With HSE06@PBE, we obtain for BaSrMg4As4 in P-3m1 a calculated minimum direct band gap of 2.091 eV.
Calculations on TaWMoSi$_{6}$ in Cm (+3% shear, axes [100] and [010]) with r2SCAN meta-GGA yield a density of states within about 0.2 eV of the Fermi energy of 0.240 states/eV per atom.
Calculations on HfSiN in Cmmm with PET-OMat-S (machine-learned potential) yield a volume of 13.9 A^3/atom.
Calculations on Li2AgSn in F-43m with DFT (PBE) yield a ΔH$_{f}$ of -0.38 eV/atom.
Calculations on CdZn$_{4}$S$_{3}$Se$_{2}$ in R3m with PET-MAD-S 1.6 (machine-learned potential) yield a ΔH$_{f}$ of -0.90 eV/atom.
Calculations on delta-TiH$_{2}$ in Fm$\bar{3}$m (under biaxial strain of -2.25% in the (110) plane) with DFT (PBE) yield a density of states within about 0.2 eV of the Fermi energy of 0.447 states/eV per atom, an E(ε) − E(0) of 0.011 meV per atom and a mean in-plane stress (negative in compression) of -2.028 GPa.
With SCAN, we obtain for ThCr2Si2-type BaRu$_{2}$As$_{2}$ a volume of 21.4 A^3/atom.
Calculations on Cr$_{2}$Ti$_{2}$O$_{7}$ in C2/m with r2SCAN meta-GGA yield a net magnetization of 0.00 μB per atom.
With DFT (PBEsol), we obtain for Ta$_{2}$NbC$_{3}$ in Immm a ΔH$_{f}$ of -0.67 eV/atom.
With DFT (PBE), we obtain for Cr2PAs in Pmn21 (+1% uniaxial strain along [010]) (remark: doubtful) a density of states within about 0.2 eV of the Fermi energy of 0.961 states/eV per atom.
With DFT (PBE), we obtain for YScSi$_{2}$O$_{7}$ in C2 a calculated band gap E$_{g}$ of 4.56 eV.
Calculations on HfZrTi$_{2}$O$_{8}$ in C222 with r2SCAN meta-GGA yield a volume of 12.8 A^3/atom.
With DFT (PBE), we obtain for Hf2FePt3 in R-3m (remark: doubtful: it includes the strain energy of another functional's geometry) a ΔH$_{f}$ of -0.69 eV/atom.
Calculations on SiP2O7 in P63/m (-1.5% biaxial strain in the (0001) plane) with SevenNet-0 (machine-learned potential) yield a volume of 11.7 A^3/atom. When unstrained SiP2O7 (P21/c) is measured, the volume is 11.01 Å³/atom (diffraction).
Calculations on α-Si$_{3}$N$_{4}$ (under biaxial strain of +1.5% in the (0001) plane) with DFT (PBEsol) yield an a-axis length of 7.890 Å, a lattice parameter c of 5.589 Å, a ρ$_{calc}$ of 3.092 g/cm3, a ⟨d$_{NN}$⟩ of 1.742 Å, a distance from nitrogen to the closest atom in its first coordination shell of 1.734 Å and a longest N bond length in the first coordination shell of 1.762 Å. Experiment gives unstrained Si3N4 (hexagonal, P31c) a = 7.748, c = 5.618 Å (298 K, hexagonal form with the longer c axis). Experiment gives unstrained Si3N4 (α, P31c) a density of 3.2 g/cm³ (300 K).
Calculations on 4H-SiC with TASK yield an average electron effective mass of 0.33 m_e. When it is measured, the electron mass is 0.36 m_e (4H, 300 K).
With TPSS, we obtain for CdHgTe$_{2}$ in P3m1 (under biaxial strain of +1% in the (0001) plane) an E(ε) − E(0) of 1.445 meV per atom and a mean in-plane stress (negative in compression) of 0.634 GPa.
With DFT (PBE), we obtain for HfTiSi$_{2}$ in Pmc2$_{1}$ (under biaxial strain of -1% in the (001) plane) a volume of 16.0 A^3/atom.
Calculations on GdPd$_{2}$P$_{2}$ in I4/mmm with WC yield a largest on-site spin moment of 6.883 μB.
With PET-MAD-S 1.6 (machine-learned potential), we obtain for Ti4CN3 in Pm-3m (at 5 GPa) (remark: without LO-TO splitting) a highest-frequency Γ mode without LO–TO splitting of 586 1/cm.
Calculations on half-Heusler ZrPdSn with DFT (PBE) (remark: doubtful: the cell isn't fully relaxed) yield a Hill shear modulus of 56.38 GPa, an E$_{Hill}$ of 146.2 GPa, an elastic modulus C$_{11}$ of 182.4 GPa, an elastic modulus C$_{12}$ of 88.38 GPa, an elastic modulus C$_{44}$ of 63.64 GPa and a Poisson's ratio from the Hill-averaged bulk and shear moduli of 0.296.
With PBE+U, we obtain for AgMnVO$_{5}$ in Pmn2$_{1}$ a ΔH$_{f}$ of -1.66 eV/atom.
Calculations on Ga$_{3}$Al$_{2}$P$_{2}$Sb$_{3}$ in Imm2 with HSE06@PBE yield a calculated band gap E$_{g}$ of 1.01 eV.
Calculations on IrCo2Pt in C2/m with DFT (PBEsol) yield a net magnetization of 0.99 μB per atom.
With r2SCAN meta-GGA, we obtain for Na$_{3}$CaYSe$_{4}$ in P$\bar{4}$3m an average electron effective mass of 0.54 m_e.
With HSE06@PBE, we obtain for W4Se7Te in Cm a calculated minimum direct band gap of 1.528 eV.
Calculations on wurtzite CdSe with DFT (PBE) yield a lowest zone-center optical phonon frequency (negative if imaginary) of 35.11 1/cm.
With PBE+D3(BJ), we obtain for Se$_{5}$Te in C2 (remark: doubtful: the gap is so narrow that the bands may be inverted) an average electron effective mass of 0.06 m_e.
Calculations on cubic LaAlO3 in Pm-3m (+1% uniaxial strain along [110]) with DFT (PBE) yield a volume of 11.1 A^3/atom. When unstrained LaAlO3 (Pm-3m) is measured, the volume is 11.11 Å³/atom (diffraction).
With r2SCAN meta-GGA, we obtain for HfZrTi$_{2}$N$_{4}$ in Cccm a ΔH$_{f}$ of -1.95 eV/atom.
With GW (G0W0 from PBE), we obtain for antifluorite Li2Te in Fm-3m a calculated band gap E$_{g}$ of 3.77 eV.
With rev-vdW-DF2, we obtain for h-BN an average electron effective mass of 0.52 m_e.